PBE gives RuSr2O2S2 (space group Imm2, No. 44) (under uniaxial strain of +0.5% in the [001] direction) a V/N of 18.6 A^3/atom.
LDA gives SnMnO4 (space group Cmmm, No. 65) a V/N of 10.4 A^3/atom.
PBE gives AgTaO3 (space group Pm-3m) a V/N of 12.8 A^3/atom. In the lab, AgTaO3 (R3c) shows a volume of 12.10 Å³/atom (diffraction).
LDA gives SnTiPb2O6 (space group I4/m, No. 87) ((110) biaxial strain, ε = -0.5%) a V/N of 12.4 A^3/atom.
PBEsol predicts that WNbO4 (space group Cmmm, No. 65) (at 4 gigapascals) has a V/N of 11.2 A^3/atom.
r²SCAN+D4 predicts that tellurium-I has a V/N of 34.6 A^3/atom. Experiment gives it a volume of 33.77 Å³/atom (diffraction).
PBEsol gives Ta (space group Im-3m) a V/N of 17.7 A^3/atom. Experimentally, it has a volume of 18.01 Å³/atom (diffraction).
MACE-MPA-0 (machine-learned potential) predicts that ZnMgGe2O6 (space group R3, No. 146) (under uniaxial strain of -1.2% in the [11-20] direction) has a V/N of 10.2 A^3/atom.